Simulation summary

r²SCAN run on NaCa2In in Fm-3m finished: magnetic moment per atom = 0.00 Bohr magnetons per atom
r2SCAN+U run on monoclinic La3NdFe4O12 in #6 (remark: 4f moments left out) finished: largest atom-resolved magnetic moment = 3.93 μB, μ0M = 0.00 T, lowest energy among non-FM spin configurations, referenced to FM = -236 meV per magnetic atom
r2SCAN+U+rVV10 run on orthorhombic K3Fe8F24 in #65 (remark: the magnetic order is undecided) finished: magnetic moment per atom = 0.00 Bohr magnetons per atom
r²SCAN run on rhombohedral LiMnCrCl6 in #146 finished: mass per unit volume = 2.81 g/cm³, cohesive energy per atom = 3.44 eV atom⁻¹
a test of r2SCAN+U's magnetic order (no splitting calculated) run on tetragonal Sr2CoO2Cl2 in #139 finished: mean altermagnetic spin-splitting energy calculated with the HSE06 hybrid functional = 0.000 eV
r2SCAN+rVV10 run on orthorhombic LiVF3 in #30 finished: mass per unit volume = 3.74 g/cm³, energy above the lowest-energy combination of other phases = 48 meV per atom, cohesive energy per atom = 4.91 eV atom⁻¹
r2SCAN+U run on trigonal PbMnTeO6 in #149 finished: computed band gap = 1.75 eV
r2SCAN+U run on trigonal LiFeO2 (lithium iron(III) oxide) in #162 finished: computed minimum vertical gap between the valence and conduction bands = 2.20 eV
PBE run on rhombohedral Cu2SnS4 in #166 finished: volume = 19.9 A^3/atom
HSE06 run on ZnHfO3 in R3c finished: magnetic moment per atom = 0.00 Bohr magnetons per atom
r2SCAN+U, with Eu²⁺ and U = 5 eV run on rhombohedral Eu3As2O6 in #166 finished: band gap calculated using r²SCAN+U with explicit 4f electrons = 1.26 eV
HSE06 run on Tl2HgF4 in I4/mmm finished: magnetic moment per atom = 0.00 Bohr magnetons per atom
PBE run on hexagonal PtB (platinum monoboride) in #194 finished: volume = 11.2 A^3/atom [observed: volume = 9.91 Å³/atom (diffraction)]
r²SCAN run on cubic Mn2NbSn in #225 finished: lowest energy among non-FM spin configurations, referenced to FM = 116 meV per magnetic atom
PBE run on rhombohedral K3Ag3P2 in #166 finished: mass per unit volume = 3.81 g/cm³, energy above the lowest-energy combination of other phases = -50 meV per atom, cohesive energy per atom = 2.50 eV atom⁻¹
PBE run on cubic CsNbCl6 (cesium hexachloroniobate(V)) in #216 finished: magnetic moment per atom = 0.00 Bohr magnetons per atom
r²SCAN run on Pd3Zn4 in R-3 finished: magnetic moment per atom = 0.00 Bohr magnetons per atom
r²SCAN run on NaPt6TlB2 in P6/mmm finished: magnetic moment per atom = 0.00 Bohr magnetons per atom
r2SCAN+rVV10 run on CsNbBr3 in P63/mmc finished: magnetic moment per atom = 0.00 Bohr magnetons per atom
r2SCAN with spin-orbit coupling run on Tl2PdCl4 in P4/mmm finished: r2SCAN spin splitting at the valence band maximum = 0.000 meV, Rashba parameter at the VBM (r2SCAN) = 0.00 eV Å, CB-edge spin splitting Δc from r2SCAN = 0.000 meV, r2SCAN Rashba coefficient αR at the CBM = 0.00 eV Å, r2SCAN VBM valley splitting = 0.000 meV
r2SCAN+U run on tetragonal CsNiF4 in #85 finished: formation energy per atom = -2.35 eV atom⁻¹
PBEsol+U+V run on tetragonal MnRuO4 in #109, element: Mn finished: average linear-response Hubbard U = 7.83 eV, mean linear-response V (metal–ligand) = 1.42 eV, fraction of d character at the top of the valence band in PBEsol+U+V = 24 %
PBE run on orthorhombic Fe2O3 (iron sesquioxide) in #60 finished: volume = 15.9 A^3/atom [observed: Fe2O3 (R-3c): volume = 10.06 Å³/atom (diffraction)]
r²SCAN run on CaEu4N3 in C2/m finished: formation energy per atom = -0.96 eV atom⁻¹
r²SCAN run on orthorhombic Mg2CoH5 (magnesium cobalt hydride) in #63 finished: formation energy per atom = -0.29 eV atom⁻¹ [observed: Mg2CoH5 (P4/nmm): formation enthalpy = -215 kJ/mol]
PBE run on rhombohedral La2Yb7As6 in #148 finished: computed band gap = 0.00 eV
r²SCAN run on CuCr2S4 in Fd-3m finished: mass per unit volume = 4.13 g/cm³, energy above the lowest-energy combination of other phases = -61 meV per atom, cohesive energy per atom = 4.13 eV atom⁻¹, density of states at the Fermi level = 0.28 per eV per atom
r2SCAN+rVV10 run on monoclinic Tl2ZnBr4 in #11 finished: formation energy per atom = -1.00 eV atom⁻¹
r²SCAN run on rhombohedral Y2Fe9Si8 in #166 finished: volume = 13.3 A^3/atom
r2SCAN+U run on monoclinic LiCrVO3 in #12 finished: volume = 9.2 A^3/atom
r2SCAN+rVV10 run on monoclinic Bi2(PO4)Cl3 in #11 finished: formation energy per atom = -1.71 eV atom⁻¹
r2SCAN+rVV10 run on triclinic RbTlSn2Se6 in #1 finished: mass per unit volume = 5.27 g/cm³, energy above the lowest-energy combination of other phases = 21 meV per atom, cohesive energy per atom = 3.22 eV atom⁻¹